Computed values

Task: estimate the SCAN result for NiPS3 [C2/m] (+0.5% biaxial strain in the (001) plane).
Answer: maximum site-projected spin moment 1.379 μB
As measured, unstrained NiPS3 (monoclinic layered honeycomb, C2/m) has an ordered moment of 1.05 μB (for Ni, quoted from earlier experiment).

Q: What does PBE give for an isolated sheet of NiMnP$_2$S$_6$ (-2% uniaxial strain along a shortest lattice vector)?
A: The maximum site-projected spin moment is 4.282 μB, the strain energy per atom is 2.699 meV atom⁻¹ and the 2D uniaxial stress σ (positive in tension) is -1.377 N/m.